Relaxed structures from a DFT study of Pd on Hf's site in HfS2 (P-3m1)

They can include metastable forms and reference structures, such as a clean host or a free molecule. Learned potentials proposed many of the starting structures, and made any amorphous part.

A periodic cell (Hf17PdS36, charge -2), relaxed in r2SCAN+rVV10 with forces of up to 0.10 eV/Å left:
54
Lattice="10.8913 0 0 5.4457 9.4321 0 0 0 11.7602" pbc="T T T"
Hf 7.36 0.022 0.002
Hf 10.908 6.31 0.048
Hf 8.981 9.424 0.005
Hf 9.14 3.13 0.173
Hf 12.619 3.106 0.164
S 7.173 8.367 1.348
S 5.45 5.258 1.359
S 9.016 5.337 1.41
S 12.777 5.329 1.406
S 10.894 8.405 1.426
S 14.616 8.384 1.352
S 3.653 2.076 1.467
S 7.229 2.084 1.473
S 10.886 2.395 1.706
S 5.45 1.05 4.449
S 5.451 7.344 4.438
S 9.083 7.346 4.435
S 12.715 7.345 4.439
S 1.824 1.052 4.453
S 9.081 1.05 4.455
S 3.633 4.181 4.451
S 7.271 4.184 4.453
S 10.894 4.191 4.466
Hf 0.007 0.005 5.879
Hf 7.267 0.007 5.877
Hf 1.819 3.146 5.894
Hf 5.453 3.135 5.895
Hf 9.088 3.145 5.9
Hf 3.64 6.284 5.866
Hf 7.259 6.286 5.861
Hf 10.894 6.302 5.866
Hf 9.079 9.431 5.88
S 3.636 2.09 7.322
S 7.263 2.09 7.326
S 10.898 2.094 7.325
S 5.456 5.243 7.297
S 9.078 5.248 7.306
S 12.714 5.249 7.306
S 7.266 8.384 7.302
S 10.896 8.389 7.308
S 14.526 8.383 7.3
S 5.449 7.029 10.038
S 5.445 1.028 10.338
S 7.324 4.094 10.349
S 9.106 7.357 10.291
S 12.685 7.366 10.296
S 1.714 1.031 10.419
S 9.179 1.047 10.425
S 3.559 4.102 10.353
S 10.886 4.178 10.399
Hf 3.716 6.336 11.598
Hf 7.19 6.318 11.587
Hf 5.429 3.129 11.711
Pd 5.448 9.388 11.75

A periodic cell (Hf17PdS36), relaxed in r2SCAN+rVV10:
54
Lattice="10.8913 0 0 5.4457 9.4321 0 0 0 11.7602" pbc="T T T"
Pd 0.003 0.001 0.022
Hf 7.298 -0.001 0.019
Hf 5.439 3.136 0.016
Hf 9.084 3.141 0.018
Hf 12.69 3.124 0.014
Hf 3.647 6.313 0.019
Hf 7.261 6.295 0.016
Hf 10.898 6.296 0.01
Hf 9.047 9.425 0.016
S 10.886 2.01 1.412
S 3.624 2.091 1.444
S 7.261 2.095 1.444
S 5.446 5.237 1.444
S 12.71 5.239 1.443
S 7.181 8.42 1.416
S 10.894 8.39 1.443
S 14.612 8.433 1.425
S 9.08 5.241 1.452
S 1.817 1.048 4.46
S 9.075 1.048 4.46
S 5.446 1.055 4.464
S 3.635 4.19 4.465
S 7.256 4.19 4.465
S 10.892 4.187 4.451
S 5.446 7.336 4.461
S 9.07 7.341 4.452
S 12.713 7.34 4.45
Hf 0 0 5.893
Hf 3.629 0.001 5.894
Hf 7.262 0.002 5.893
Hf 1.815 3.142 5.893
Hf 5.445 3.144 5.906
Hf 9.076 3.143 5.893
Hf 3.633 6.29 5.894
Hf 7.258 6.289 5.894
Hf 10.893 6.29 5.881
S 3.626 2.094 7.338
S 7.265 2.092 7.337
S 10.891 2.097 7.325
S 5.444 5.244 7.338
S 9.08 5.243 7.321
S 12.702 5.242 7.321
S 7.263 8.384 7.325
S 10.891 8.38 7.322
S 14.519 8.384 7.326
S 3.628 4.204 10.35
S 7.26 4.192 10.341
S 10.893 4.197 10.343
S 9.078 7.336 10.341
S 12.71 7.337 10.345
S 1.733 1.002 10.374
S 5.455 1.036 10.352
S 9.168 1.009 10.385
S 5.456 7.431 10.388

A periodic cell (Hf17PdS36, charge -1, atomic moments summing to 0.8 μB), relaxed in r2SCAN+rVV10:
54
Lattice="10.8913 0 0 5.4457 9.4321 0 0 0 11.7602" pbc="T T T"
Pd 0 0 0
Hf 10.908 6.304 0.028
Hf 9.014 9.418 0.012
Hf 9.108 3.136 0.07
Hf 12.65 3.116 0.081
S 3.642 2.087 1.447
S 7.247 2.091 1.443
S 5.447 5.24 1.399
S 9.052 5.278 1.431
S 12.742 5.281 1.425
S 7.193 8.393 1.385
S 10.899 8.395 1.429
S 14.604 8.415 1.373
S 10.883 2.16 1.519
S 1.82 1.05 4.45
S 9.081 1.05 4.449
S 5.45 7.337 4.447
S 9.079 7.341 4.441
S 12.715 7.342 4.44
S 5.451 1.05 4.451
S 3.639 4.19 4.451
S 7.263 4.19 4.45
S 10.896 4.193 4.452
Hf 0.004 0.001 5.88
Hf 3.633 0.001 5.881
Hf 7.269 0.003 5.88
Hf 1.821 3.144 5.883
Hf 5.45 3.139 5.889
Hf 9.08 3.143 5.884
Hf 3.636 6.289 5.877
Hf 7.265 6.289 5.877
Hf 10.898 6.295 5.872
S 3.634 2.093 7.321
S 7.267 2.092 7.321
S 10.896 2.098 7.314
S 5.45 5.239 7.311
S 9.084 5.243 7.308
S 12.709 5.243 7.309
S 7.266 8.383 7.31
S 10.897 8.385 7.309
S 14.526 8.383 7.31
S 5.456 7.271 10.239
S 5.439 1.034 10.33
S 3.597 4.15 10.335
S 7.287 4.153 10.329
S 9.093 7.339 10.316
S 12.697 7.343 10.312
S 1.734 1.015 10.388
S 9.145 1.038 10.375
S 10.892 4.191 10.359
Hf 7.325 0.015 11.748
Hf 5.431 3.128 11.731
Hf 3.687 6.318 11.679
Hf 7.231 6.3 11.69

A periodic cell (Hf17PdS36, charge -2), relaxed in r2SCAN+rVV10 with forces of up to 0.11 eV/Å left:
54
Lattice="10.8913 0 0 5.4457 9.4321 0 0 0 11.7602" pbc="T T T"
Pd 10.908 0.034 0.036
Hf 8.992 9.405 0.027
Hf 10.923 6.291 0.065
Hf 9.164 3.099 0.165
Hf 12.641 3.071 0.173
S 5.465 5.244 1.381
S 9.039 5.313 1.426
S 12.791 5.303 1.418
S 7.193 8.366 1.376
S 10.91 8.392 1.434
S 14.634 8.384 1.357
S 3.675 2.062 1.485
S 7.257 2.064 1.473
S 10.902 2.38 1.72
S 1.824 1.034 4.473
S 5.454 1.039 4.467
S 9.081 1.035 4.474
S 3.629 4.174 4.47
S 7.275 4.173 4.468
S 10.893 4.171 4.479
S 5.452 7.33 4.46
S 9.088 7.329 4.46
S 12.711 7.331 4.46
Hf 1.818 3.13 5.909
Hf 5.453 3.133 5.904
Hf 9.084 3.13 5.912
Hf 3.638 6.277 5.883
Hf 7.264 6.274 5.879
Hf 10.899 6.275 5.888
Hf 5.451 9.422 5.896
Hf 9.084 9.421 5.897
Hf 12.712 9.423 5.896
S 3.64 2.082 7.332
S 7.261 2.08 7.336
S 10.896 2.079 7.336
S 5.452 5.235 7.313
S 9.076 5.233 7.321
S 12.72 5.232 7.323
S 7.267 8.371 7.316
S 10.897 8.37 7.324
S 14.526 8.372 7.32
S 5.47 7.033 10.086
S 9.12 7.342 10.317
S 12.7 7.338 10.31
S 1.744 1.026 10.417
S 5.454 1.017 10.356
S 9.167 1.05 10.404
S 3.583 4.091 10.371
S 7.334 4.093 10.366
S 10.913 4.16 10.413
Hf 3.732 6.305 11.613
Hf 7.214 6.295 11.624
Hf 5.451 3.11 11.731
Hf 12.824 9.427 11.759

A periodic cell (Hf17PdS36, charge -2), relaxed in r2SCAN+rVV10 with forces of up to 0.14 eV/Å left:
54
Lattice="10.8913 0 0 5.4457 9.4321 0 0 0 11.7602" pbc="T T T"
Hf 12.633 3.057 0.004
Hf 10.909 6.278 0.037
Hf 7.282 6.323 0.148
Hf 8.982 9.353 0.146
S 7.257 2.077 1.349
S 14.539 8.458 1.347
S 10.812 2.037 1.359
S 9.112 5.135 1.404
S 12.704 5.224 1.419
S 10.979 8.387 1.397
S 3.608 2.107 1.454
S 5.403 5.208 1.457
S 7.47 8.23 1.662
S 1.818 1.04 4.443
S 5.438 1.045 4.446
S 9.079 1.037 4.429
S 3.627 4.186 4.441
S 7.254 4.193 4.439
S 10.899 4.182 4.43
S 5.449 7.327 4.446
S 12.713 7.329 4.431
S 9.08 7.323 4.455
Hf 1.81 3.131 5.873
Hf 5.437 3.14 5.882
Hf 9.068 3.132 5.853
Hf 3.635 6.28 5.87
Hf 7.268 6.281 5.885
Hf 10.9 6.274 5.862
Hf 5.447 9.422 5.871
Hf 9.075 9.419 5.875
Hf 12.711 9.425 5.867
S 3.625 2.085 7.311
S 7.262 2.091 7.285
S 10.888 2.087 7.294
S 5.441 5.235 7.313
S 9.082 5.223 7.3
S 12.71 5.228 7.301
S 7.258 8.375 7.312
S 10.9 8.369 7.298
S 14.522 8.374 7.3
S 8.811 1.176 10.04
S 5.306 1.02 10.338
S 3.594 4.193 10.331
S 10.905 4.193 10.285
S 7.192 4.277 10.336
S 12.701 7.291 10.286
S 1.708 0.962 10.415
S 9.049 7.321 10.378
S 5.47 7.422 10.415
Hf 7.319 0.032 11.594
Hf 9.053 3.047 11.59
Pd 10.756 0.065 11.695
Hf 5.398 3.124 11.701
Hf 3.692 6.356 11.751

A periodic cell (Hf17PdS36, charge -2), relaxed in r2SCAN+rVV10 with forces of up to 0.24 eV/Å left:
54
Lattice="10.8913 0 0 5.4457 9.4321 0 0 0 11.7602" pbc="T T T"
Pd 5.448 9.431 0.019
Hf 9.133 3.123 0.141
Hf 10.908 6.307 0.076
Hf 8.987 9.415 0.058
Hf 12.632 3.105 0.176
S 14.625 8.404 1.336
S 5.437 5.256 1.374
S 9.036 5.319 1.426
S 12.777 5.326 1.42
S 7.208 8.349 1.398
S 10.919 8.403 1.435
S 3.658 2.084 1.486
S 7.238 2.075 1.451
S 10.879 2.367 1.677
S 1.818 1.054 4.473
S 5.446 1.051 4.472
S 9.079 1.053 4.469
S 3.63 4.187 4.471
S 7.263 4.187 4.47
S 10.89 4.186 4.479
S 5.448 7.34 4.46
S 9.078 7.342 4.459
S 12.709 7.344 4.46
Hf 0.001 0.001 5.894
Hf 7.264 0.004 5.893
Hf 5.447 3.143 5.907
Hf 9.077 3.144 5.907
Hf 12.705 3.145 5.909
Hf 3.633 6.29 5.883
Hf 7.263 6.29 5.883
Hf 10.892 6.291 5.884
Hf 9.076 9.43 5.898
S 3.631 2.09 7.329
S 7.262 2.092 7.331
S 10.891 2.093 7.33
S 5.449 5.247 7.311
S 9.077 5.245 7.321
S 12.708 5.247 7.321
S 7.259 8.382 7.319
S 10.894 8.383 7.319
S 14.521 8.381 7.317
S 5.46 7.066 10.11
S 12.683 7.349 10.304
S 9.097 7.357 10.338
S 5.421 1.029 10.358
S 9.135 1.079 10.396
S 3.563 4.109 10.369
S 7.3 4.114 10.362
S 10.9 4.175 10.416
S 1.715 1.026 10.456
Hf 3.708 6.328 11.611
Hf 7.203 6.308 11.648
Hf 7.352 0.015 11.733
Hf 5.429 3.127 11.712

A periodic cell (Hf35PdS72, charge -2), relaxed in r2SCAN+rVV10:
108
Lattice="10.8913 -6.2881 -5.8801 0 12.5762 -5.8801 10.8913 6.2881 5.8801" pbc="T T T"
S 3.629 10.502 -7.352
S 10.889 -2.099 -7.252
S 9.082 1.061 -7.318
S 12.697 1.058 -7.318
S 7.254 4.204 -7.317
S 10.889 4.207 -7.312
S 14.523 4.204 -7.316
S 5.437 7.338 -7.297
S 9.068 7.349 -7.297
S 12.712 7.348 -7.294
S 16.34 7.339 -7.304
S 7.25 10.48 -7.303
S 10.89 10.485 -7.291
S 14.53 10.477 -7.303
S 18.148 10.503 -7.349
Hf 10.889 0.005 -5.857
Hf 12.71 3.15 -5.886
Hf 16.336 3.147 -5.88
Hf 9.068 3.152 -5.886
Hf 3.608 6.309 -5.859
Hf 7.25 6.296 -5.871
Hf 10.888 6.298 -5.878
Hf 14.535 6.298 -5.871
Hf 18.164 6.313 -5.86
Hf 16.383 9.449 -5.868
Hf 5.395 9.454 -5.867
Hf 9.064 9.451 -5.862
Hf 12.716 9.452 -5.861
Hf 3.476 12.576 -5.877
Hf 9.169 -3.189 -5.727
Hf 12.608 -3.191 -5.728
S 7.258 2.106 -4.46
S 14.519 2.105 -4.46
S 3.577 8.404 -4.487
S 18.202 8.405 -4.484
S 1.71 11.516 -4.508
S 5.41 11.535 -4.452
S 16.369 11.532 -4.455
S 20.067 11.518 -4.507
S 9.053 -0.966 -4.42
S 12.724 -0.966 -4.421
S 10.888 2.127 -4.446
S 5.445 5.234 -4.442
S 9.075 5.247 -4.444
S 12.706 5.248 -4.447
S 16.334 5.234 -4.438
S 7.244 8.393 -4.446
S 10.89 8.39 -4.439
S 14.534 8.393 -4.444
S 9.061 11.543 -4.446
S 12.716 11.544 -4.445
S 10.889 -3.88 -4.182
S 10.889 16.456 -1.705
S 9.056 13.545 -1.458
S 12.725 13.546 -1.462
S 1.704 1.05 -1.362
S 5.407 1.044 -1.424
S 9.062 1.034 -1.433
S 12.717 1.034 -1.433
S 16.37 1.046 -1.422
S 20.075 1.051 -1.363
S 3.576 4.171 -1.395
S 7.244 4.185 -1.435
S 10.888 4.188 -1.442
S 14.535 4.185 -1.434
S 18.204 4.172 -1.396
S 5.444 7.346 -1.441
S 9.07 7.331 -1.432
S 12.707 7.333 -1.429
S 16.334 7.344 -1.442
S 7.259 10.473 -1.421
S 10.89 10.453 -1.435
S 14.519 10.472 -1.424
Hf 12.608 15.773 -0.153
Hf 9.17 15.775 -0.15
Hf 7.204 0.002 0.001
Hf 10.889 0 0
Hf 14.572 0 0.001
Hf 18.303 0.004 0.003
Hf 5.396 3.127 -0.011
Hf 9.063 3.127 -0.019
Hf 12.713 3.128 -0.019
Hf 16.384 3.131 -0.01
Hf 3.616 6.266 -0.02
Hf 7.243 6.279 -0.008
Hf 10.887 6.279 -0.001
Hf 14.536 6.28 -0.007
Hf 18.162 6.267 -0.021
Hf 9.069 9.431 0.006
Hf 12.711 9.435 0.007
Hf 16.332 9.434 -0.001
Hf 10.892 12.575 -0.023
Pd 10.888 18.833 -0.009
S 7.25 2.101 1.424
S 10.888 2.092 1.409
S 14.529 2.102 1.422
S 5.437 5.238 1.425
S 9.064 5.229 1.416
S 12.713 5.231 1.415
S 16.342 5.24 1.425
S 7.256 8.374 1.436
S 10.891 8.373 1.431
S 14.521 8.374 1.437
S 9.084 11.522 1.438
S 12.693 11.52 1.445
S 10.89 14.679 1.372
S 3.629 2.078 1.471
S 18.149 2.08 1.473

A periodic cell (Hf35PdS72), relaxed in r2SCAN+rVV10:
108
Lattice="10.8913 -6.2881 -5.8801 0 12.5762 -5.8801 10.8913 6.2881 5.8801" pbc="T T T"
S 10.893 -2.103 -7.311
S 9.079 1.043 -7.308
S 12.707 1.043 -7.308
S 7.265 4.194 -7.311
S 10.893 4.191 -7.305
S 14.521 4.194 -7.311
S 5.443 7.34 -7.309
S 9.076 7.338 -7.305
S 12.71 7.337 -7.305
S 16.343 7.34 -7.308
S 3.625 10.485 -7.312
S 7.256 10.482 -7.308
S 10.893 10.478 -7.311
S 14.53 10.482 -7.308
S 18.161 10.485 -7.311
Hf 9.094 -3.17 -5.877
Hf 7.268 -0.01 -5.878
Hf 10.893 -0.01 -5.877
Hf 5.447 3.144 -5.878
Hf 9.079 3.141 -5.875
Hf 12.707 3.141 -5.874
Hf 3.626 6.298 -5.878
Hf 7.261 6.292 -5.875
Hf 10.893 6.289 -5.874
Hf 14.526 6.292 -5.875
Hf 5.438 9.437 -5.877
Hf 9.074 9.433 -5.875
Hf 12.713 9.433 -5.875
Hf 16.349 9.438 -5.876
Hf 1.801 9.459 -5.878
Pd 0.002 12.577 -5.878
Hf 3.598 12.576 -5.878
Hf 10.893 12.576 -5.878
Hf 14.537 12.576 -5.878
Hf 18.189 12.577 -5.877
S 10.893 -4.29 -4.474
S 1.732 11.577 -4.474
S 20.055 11.578 -4.474
S 9.084 -1.066 -4.444
S 12.701 -1.067 -4.445
S 7.262 2.091 -4.447
S 10.893 2.091 -4.444
S 14.524 2.09 -4.447
S 5.442 5.243 -4.447
S 9.075 5.239 -4.444
S 12.71 5.239 -4.444
S 16.344 5.243 -4.447
S 3.619 8.399 -4.445
S 7.257 8.387 -4.445
S 10.893 8.387 -4.444
S 14.529 8.388 -4.444
S 18.168 8.4 -4.445
S 5.427 11.531 -4.445
S 9.072 11.532 -4.447
S 12.714 11.532 -4.447
S 16.36 11.532 -4.444
S 1.732 0.999 -1.402
S 5.427 1.045 -1.431
S 9.072 1.044 -1.428
S 12.714 1.044 -1.428
S 16.36 1.045 -1.43
S 20.055 1 -1.401
S 3.618 4.176 -1.431
S 7.257 4.189 -1.431
S 10.893 4.189 -1.432
S 14.529 4.189 -1.431
S 18.167 4.177 -1.43
S 5.441 7.334 -1.428
S 9.075 7.337 -1.432
S 12.711 7.337 -1.432
S 16.344 7.334 -1.428
S 7.262 10.487 -1.428
S 10.893 10.486 -1.432
S 14.524 10.486 -1.428
S 9.085 13.643 -1.431
S 12.702 13.642 -1.431
S 10.894 16.867 -1.401
Hf 7.249 0 0.002
Hf 1.8 3.115 0.003
Hf 5.437 3.138 0.001
Hf 9.073 3.143 -0.001
Hf 12.712 3.143 -0.001
Hf 16.348 3.139 0.002
Hf 3.626 6.277 0.002
Hf 7.26 6.285 -0.001
Hf 10.893 6.288 -0.002
Hf 14.526 6.285 -0.001
Hf 5.447 9.432 0.003
Hf 9.079 9.435 -0.001
Hf 12.707 9.435 -0.001
Hf 7.269 12.587 0.002
Hf 10.893 12.587 0.001
Hf 9.095 15.749 0.002
S 3.625 2.092 1.436
S 7.256 2.095 1.433
S 10.893 2.099 1.435
S 14.53 2.094 1.433
S 18.161 2.093 1.436
S 5.443 5.236 1.433
S 9.076 5.239 1.429
S 12.71 5.239 1.429
S 16.343 5.237 1.433
S 7.265 8.383 1.436
S 10.893 8.386 1.429
S 14.521 8.383 1.436
S 9.079 11.534 1.432
S 12.707 11.534 1.433
S 10.893 14.68 1.436

A periodic cell (Hf35PdS72, charge -1, atomic moments summing to 0.8 μB), relaxed in r2SCAN+rVV10:
108
Lattice="10.8913 -6.2881 -5.8801 0 12.5762 -5.8801 10.8913 6.2881 5.8801" pbc="T T T"
S 10.888 -2.103 -7.282
S 9.082 1.046 -7.314
S 12.692 1.047 -7.314
S 7.262 4.195 -7.313
S 10.891 4.194 -7.309
S 14.517 4.193 -7.316
S 5.436 7.339 -7.31
S 9.07 7.344 -7.304
S 12.707 7.342 -7.304
S 16.343 7.336 -7.308
S 3.628 10.492 -7.334
S 7.248 10.479 -7.312
S 10.887 10.484 -7.31
S 14.528 10.484 -7.309
S 18.149 10.493 -7.337
Hf 10.888 -0.006 -5.863
Hf 14.501 -0.015 -5.884
Hf 9.076 3.14 -5.879
Hf 12.706 3.14 -5.878
Hf 16.334 3.145 -5.88
Hf 7.252 6.296 -5.877
Hf 10.888 6.292 -5.879
Hf 14.526 6.292 -5.878
Hf 5.416 9.443 -5.876
Hf 9.066 9.444 -5.875
Hf 12.709 9.444 -5.876
Hf 16.364 9.444 -5.876
Hf 3.535 12.574 -5.875
Hf 7.224 12.572 -5.88
Hf 9.128 -3.188 -5.806
Hf 12.645 -3.189 -5.801
S 7.258 2.098 -4.451
S 3.595 8.402 -4.469
S 14.527 8.39 -4.451
S 18.184 8.4 -4.472
S 1.728 11.55 -4.483
S 16.358 11.531 -4.455
S 20.049 11.554 -4.489
S 9.069 -1.025 -4.428
S 12.705 -1.023 -4.426
S 10.89 2.104 -4.439
S 14.521 2.099 -4.448
S 5.438 5.243 -4.449
S 9.071 5.241 -4.447
S 12.705 5.241 -4.447
S 16.341 5.243 -4.449
S 7.249 8.392 -4.448
S 10.888 8.389 -4.447
S 5.42 11.527 -4.449
S 9.067 11.536 -4.447
S 12.714 11.538 -4.45
S 10.886 -4.121 -4.337
S 9.072 13.6 -1.454
S 12.707 13.601 -1.453
S 10.89 16.697 -1.543
S 1.727 1.023 -1.391
S 5.419 1.046 -1.426
S 9.063 1.039 -1.43
S 12.71 1.04 -1.432
S 20.048 1.027 -1.398
S 16.357 1.05 -1.431
S 3.593 4.177 -1.408
S 7.25 4.187 -1.429
S 10.889 4.187 -1.433
S 14.528 4.184 -1.432
S 18.182 4.175 -1.41
S 5.436 7.334 -1.431
S 9.072 7.336 -1.433
S 12.706 7.336 -1.433
S 16.339 7.334 -1.431
S 7.256 10.478 -1.432
S 10.886 10.472 -1.442
S 14.519 10.479 -1.429
Hf 9.132 15.766 -0.078
Hf 12.648 15.764 -0.074
Hf 10.889 0 0
Hf 14.553 0.004 -0.001
Hf 18.242 0.003 -0.005
Pd 21.779 0 0
Hf 5.413 3.133 -0.004
Hf 9.068 3.132 -0.004
Hf 12.711 3.132 -0.005
Hf 16.361 3.133 -0.004
Hf 7.251 6.285 -0.002
Hf 10.888 6.285 -0.001
Hf 14.525 6.28 -0.003
Hf 18.164 6.271 -0.004
Hf 9.071 9.437 -0.002
Hf 12.7 9.437 -0.001
Hf 16.334 9.432 0
Hf 7.276 12.591 0.004
Hf 10.889 12.582 -0.017
Hf 14.504 12.594 0.004
S 7.248 2.092 1.429
S 10.89 2.093 1.431
S 14.529 2.097 1.432
S 5.435 5.24 1.428
S 9.07 5.234 1.424
S 12.706 5.233 1.425
S 16.341 5.238 1.43
S 7.259 8.384 1.436
S 10.886 8.383 1.428
S 14.515 8.381 1.432
S 9.084 11.529 1.435
S 12.695 11.531 1.433
S 10.889 14.679 1.402
S 3.628 2.084 1.457
S 18.148 2.085 1.454

A periodic cell (Hf35PdS72, charge -2), relaxed in r2SCAN+rVV10:
108
Lattice="10.8913 -6.2881 -5.8801 0 12.5762 -5.8801 10.8913 6.2881 5.8801" pbc="T T T"
S 18.154 10.497 -7.352
S 10.897 -2.109 -7.252
S 9.096 1.055 -7.317
S 12.699 1.055 -7.321
S 7.262 4.203 -7.315
S 10.897 4.205 -7.315
S 14.53 4.203 -7.316
S 5.443 7.336 -7.301
S 9.077 7.345 -7.301
S 12.714 7.343 -7.3
S 16.351 7.335 -7.306
S 3.639 10.499 -7.348
S 7.254 10.475 -7.302
S 10.896 10.477 -7.285
S 14.541 10.474 -7.303
Pd 10.899 -6.251 -5.867
Hf 10.899 -0.006 -5.855
Hf 5.451 3.14 -5.881
Hf 9.078 3.146 -5.887
Hf 12.716 3.144 -5.889
Hf 3.619 6.309 -5.857
Hf 7.256 6.297 -5.873
Hf 10.894 6.294 -5.879
Hf 14.539 6.3 -5.874
Hf 18.173 6.312 -5.858
Hf 5.404 9.445 -5.867
Hf 9.067 9.442 -5.862
Hf 12.727 9.442 -5.862
Hf 16.392 9.443 -5.869
Hf 3.494 12.572 -5.88
Hf 10.896 12.574 -5.88
Hf 9.17 -3.193 -5.731
Hf 12.622 -3.195 -5.73
S 7.267 2.1 -4.462
S 14.526 2.1 -4.463
S 12.713 5.244 -4.453
S 3.587 8.403 -4.48
S 18.207 8.405 -4.479
S 1.717 11.523 -4.522
S 5.416 11.527 -4.453
S 12.727 11.538 -4.45
S 16.379 11.526 -4.458
S 20.08 11.525 -4.524
S 9.063 -0.97 -4.419
S 12.733 -0.97 -4.417
S 10.897 2.12 -4.45
S 5.454 5.232 -4.444
S 9.08 5.244 -4.448
S 16.34 5.233 -4.444
S 7.249 8.388 -4.442
S 10.896 8.386 -4.441
S 14.545 8.39 -4.443
S 9.067 11.537 -4.45
S 10.896 -3.873 -4.183
S 10.898 16.449 -1.688
S 9.063 13.54 -1.461
S 12.732 13.54 -1.462
S 5.417 1.044 -1.428
S 9.067 1.034 -1.43
S 12.725 1.034 -1.431
S 16.377 1.047 -1.427
S 1.725 1.059 -1.367
S 20.071 1.06 -1.369
S 3.587 4.169 -1.4
S 7.248 4.183 -1.437
S 10.896 4.185 -1.439
S 14.543 4.185 -1.438
S 18.206 4.169 -1.401
S 5.454 7.339 -1.435
S 9.08 7.327 -1.433
S 12.713 7.329 -1.429
S 16.34 7.338 -1.436
S 7.266 10.474 -1.418
S 10.896 10.451 -1.431
S 14.526 10.472 -1.418
Hf 9.169 15.76 -0.152
Hf 12.625 15.758 -0.15
Hf 7.209 -0.001 0
Hf 14.583 -0.002 -0.001
Hf 18.302 -0.004 -0.006
Hf 5.401 3.126 -0.014
Hf 9.066 3.131 -0.018
Hf 12.726 3.13 -0.019
Hf 16.39 3.13 -0.014
Hf 3.617 6.26 -0.022
Hf 7.256 6.273 -0.008
Hf 10.895 6.277 -0.003
Hf 14.539 6.274 -0.006
Hf 18.175 6.259 -0.021
Hf 5.45 9.43 0
Hf 9.076 9.424 0.005
Hf 12.716 9.427 0.008
Hf 10.898 12.575 -0.023
S 7.253 2.097 1.422
S 10.896 2.095 1.405
S 14.54 2.098 1.421
S 5.444 5.236 1.421
S 9.078 5.228 1.42
S 12.714 5.228 1.419
S 16.35 5.237 1.424
S 7.262 8.369 1.435
S 10.896 8.368 1.433
S 14.53 8.369 1.436
S 9.094 11.515 1.437
S 12.7 11.516 1.441
S 10.896 14.679 1.372
S 3.638 2.072 1.47
S 18.154 2.07 1.465

A periodic cell (Hf17PdS36), relaxed in HSE06:
54
Lattice="10.8913 0 0 5.4457 9.4321 0 0 0 11.7602" pbc="T T T"
Pd 0.003 0.001 0.015
Hf 7.297 0.006 0.017
Hf 5.441 3.139 0.009
Hf 9.081 3.138 0.015
Hf 12.691 3.125 0.014
Hf 3.653 6.309 0.018
Hf 7.254 6.292 0.016
Hf 10.898 6.294 0.021
Hf 9.047 9.429 0.015
S 10.885 1.99 1.398
S 3.627 2.095 1.444
S 7.26 2.099 1.448
S 12.715 5.238 1.447
S 7.164 8.429 1.401
S 10.895 8.394 1.445
S 14.625 8.44 1.411
S 5.448 5.233 1.45
S 9.077 5.239 1.455
S 10.892 4.187 4.449
S 1.817 1.049 4.46
S 9.075 1.049 4.46
S 5.446 1.055 4.465
S 3.635 4.19 4.465
S 7.256 4.19 4.464
S 5.446 7.336 4.461
S 9.071 7.34 4.45
S 12.712 7.339 4.45
Hf 0 0.001 5.895
Hf 3.629 0 5.895
Hf 7.263 0.001 5.894
Hf 1.814 3.143 5.894
Hf 5.445 3.145 5.909
Hf 9.077 3.144 5.894
Hf 3.632 6.29 5.895
Hf 7.26 6.289 5.895
Hf 10.892 6.288 5.88
S 3.625 2.094 7.339
S 7.266 2.093 7.339
S 10.891 2.098 7.328
S 5.446 5.246 7.34
S 9.081 5.243 7.324
S 12.701 5.243 7.324
S 7.262 8.383 7.329
S 10.891 8.378 7.324
S 14.52 8.384 7.329
S 5.451 1.039 10.345
S 3.629 4.2 10.343
S 7.26 4.191 10.335
S 10.89 4.196 10.344
S 9.075 7.333 10.346
S 12.714 7.338 10.349
S 1.719 0.995 10.38
S 9.18 1.002 10.389
S 5.456 7.446 10.392

A periodic cell (Hf17PdS36, charge -1, net moment 1 μB), relaxed in HSE06:
54
Lattice="10.8913 0 0 5.4457 9.4321 0 0 0 11.7602" pbc="T T T"
Pd 0.001 -0.001 0
Hf 10.907 6.303 0.033
Hf 9.011 9.417 0.01
Hf 9.109 3.137 0.074
Hf 12.648 3.117 0.084
S 3.641 2.086 1.444
S 7.246 2.093 1.442
S 5.448 5.24 1.396
S 9.052 5.283 1.432
S 12.746 5.284 1.424
S 7.181 8.397 1.375
S 10.901 8.397 1.427
S 14.616 8.419 1.361
S 10.882 2.161 1.523
S 5.451 1.049 4.45
S 9.079 1.047 4.45
S 5.45 7.337 4.45
S 9.079 7.342 4.443
S 12.713 7.344 4.442
S 1.821 1.048 4.452
S 3.641 4.19 4.454
S 7.261 4.19 4.452
S 10.895 4.191 4.456
Hf 0.003 0.002 5.88
Hf 3.636 0.002 5.88
Hf 7.266 0.003 5.88
Hf 1.824 3.141 5.884
Hf 5.451 3.138 5.888
Hf 9.076 3.139 5.883
Hf 3.634 6.291 5.877
Hf 7.266 6.29 5.876
Hf 10.898 6.297 5.872
S 3.636 2.092 7.319
S 7.264 2.091 7.321
S 10.896 2.098 7.31
S 5.449 5.241 7.308
S 9.085 5.241 7.305
S 12.707 5.242 7.306
S 7.267 8.386 7.307
S 10.897 8.387 7.31
S 14.524 8.385 7.308
S 5.457 7.269 10.237
S 5.439 1.032 10.332
S 3.593 4.148 10.337
S 7.287 4.148 10.329
S 9.095 7.339 10.317
S 12.697 7.346 10.315
S 1.723 1.013 10.4
S 9.159 1.035 10.386
S 10.891 4.191 10.362
Hf 7.329 0.015 11.749
Hf 5.432 3.128 11.726
Hf 3.689 6.317 11.676
Hf 7.231 6.298 11.686
